Q: What does CHGNet 0.3.0 (machine-learned potential) give for rock-salt LaSe in Fm-3m?
A: The longitudinal acoustic velocity (polycrystalline average) is 3.927 km s⁻¹, the v_t (polycrystal) is 1.748 km s⁻¹ and the Debye temperature (elastic) is 192.2 K.
As measured, LaSe (Fm-3m) has a Debye temperature of 231 K (calorimetric, low-temperature specific heat).

Q: What does PET-OMat-S (machine-learned potential) give for TaIr3 in No. 221 (same cell size and shape as FeIr3)?
A: The longitudinal acoustic velocity (polycrystalline average) is 6.008 km s⁻¹, the v_t (polycrystal) is 3.417 km s⁻¹ and the Debye temperature (elastic) is 470.2 K.

Q: What does MACE-MPA-0 (machine-learned potential) give for La3Pb in No. 221?
A: The longitudinal acoustic velocity (polycrystalline average) is 2.881 km s⁻¹, the v_t (polycrystal) is 1.630 km s⁻¹ and the Debye temperature (elastic) is 168.8 K.

Q: What does LDA give for Ca3CSe in No. 221 (remark: doubtful)?
A: The longitudinal acoustic velocity (polycrystalline average) is 5.963 km s⁻¹, the v_t (polycrystal) is 3.733 km s⁻¹ and the Debye temperature (elastic) is 434.1 K.